Computed values

We ran PBE on rhombohedral Sn2Si3C2Ge3 (R3m) (+2.4% (0001) biaxial strain, out-of-plane dimension fixed) and found that its electronic density of states near the Fermi level (within about 0.2 eV) is 0.061 states/eV per atom, its energy relative to the unstrained structure is 11.89 meV atom⁻¹ and its average in-plane stress (σ_xx + σ_yy)/2 (tensile > 0) is 3.892 GPa. When trigonal Ga6N5P (P3m1) ((0001)-plane biaxial strain: +1%) is calculated with PBEsol, the volume is 12.8 Å3/atom. When hexagonal Ni (P6_3/mmc) is calculated with r2SCAN, the volume is 10.5 Å3/atom. When Ni (Fm-3m) is measured, the volume is 10.94 Å³/atom (293 K, diffraction). When orthorhombic TiMoSi4 (Amm2) ((001)-plane biaxial strain: +1%) is calculated with PET-MAD-S 1.6 (machine-learned potential), the energy relative to the unstrained structure is 2.672 meV atom⁻¹ and the average in-plane stress (σ_xx + σ_yy)/2 (tensile > 0) is 2.996 GPa. When GeSi2N4 (Cc) (-0.8% uniaxial strain along [100]) is calculated with GFN1-xTB (tight binding), the volume is 10.8 Å3/atom. When Li2ZrTeO6 (R3) (+0.8% biaxial strain in the (0001) plane) is calculated with r²SCAN+D3(BJ)-ATM+SOC, the theoretical band gap is 3.75 eV. In experiments on unstrained Li2ZrTeO6 (R3), the band gap is 4.08 eV. When orthorhombic HfMoN2 (Pmmn) is calculated with MACE-MPA-0 (machine-learned potential), the volume is 10.9 Å3/atom. We ran PBEsol on HfNbN2 (P4/mmm) and found that its unit-cell edge length a is 3.135 Å, its lattice constant c is 4.440 Å, its theoretical density is 11.39 g/cm³, its average nearest-neighbor distance ⟨d_NN⟩ is 2.217 Å, its shortest center-to-vertex distance in the Hf coordination polyhedron is 2.217 Å and its longest center-to-vertex distance in the Hf coordination polyhedron is 2.220 Å.